First-principles data

With HSE06+BSE, we obtain for Sr2SF2 (P-3m1, No. 164) a refractive index at 589 nm with excitons of 1.958.
Calculations on ordered Sn0.25Ge0.5Si0.25O2 (Immm, No. 71) with HSE06+BSE yield a refractive index at 589 nm with excitons of 1.950.
Calculations on K2NiF4-type ZrBa2O4 with HSE06+BSE yield a refractive index at 589 nm with excitons of 2.161.
Calculations on HfO2 (P42/nmc, No. 137) ((110) in-plane biaxial strain of -1.5%) with HSE06+BSE yield a refractive index at 589 nm with excitons of 2.265. When unstrained HfO2 (phase not stated) is measured, the refractive index is 1.95 (infrared).
Calculations on Al2GaN3 (Imm2, No. 44) (external pressure of 6 GPa) with HSE06+BSE yield a refractive index at 589 nm with excitons of 2.280. Experimentally, Al2GaN3 (alloy, P63mc) has a refractive index of 2.174 (film, in the basal plane, prism coupling at 632.8 nm).
Calculations on Mg2SrN2 (P-3m1, No. 164) ((0001) in-plane biaxial strain of -1%) with HSE06+BSE yield a refractive index at 589 nm with excitons of 2.683.
Calculations on Mg2GeO4 (Fddd, No. 70) with HSE06+BSE yield a refractive index at 589 nm with excitons of 1.855. Experiment gives Mg2GeO4 (Fd-3m) a refractive index of 1.769 (powder, at 589 nm, grain immersion in white light).
Calculations on ordered NaLiS0.5Se0.5 (P4mm, No. 99) with HSE06+BSE yield a refractive index at 589 nm with excitons of 2.353.
With HSE06+BSE, we obtain for SnSi3O8 (C2/m) (on the lattice of GeSi3O8) a refractive index at 589 nm with excitons of 1.814.
With G0W0+BSE, we obtain for Ga2ZnSiN4 (I-42m, No. 121) a refractive index at 589 nm with excitons of 2.239.
Calculations on double perovskite Ba2YSbO6 (Fm-3m) with G0W0+BSE yield a refractive index at 589 nm with excitons of 2.031.
Calculations on zinc blende BeSe (F-43m, No. 216) ((110) in-plane biaxial strain of +1.6%) with HSE06+BSE yield a refractive index at 589 nm with excitons of 2.637.
Calculations on ordered Ga0.2Al0.8N (I-4, No. 82) with HSE06+BSE yield a refractive index at 589 nm with excitons of 2.280.
With HSE06+BSE, we obtain for Mg2BaS3 (P-3m1, No. 164) a refractive index at 589 nm with excitons of 2.575.
Calculations on zinc blende BeS ((111) in-plane biaxial strain of +2%) with HSE06+BSE yield a refractive index at 589 nm with excitons of 2.494.
With HSE06+BSE, we obtain for LuNaO2 (P63/mmc, No. 194) a refractive index at 589 nm with excitons of 1.995.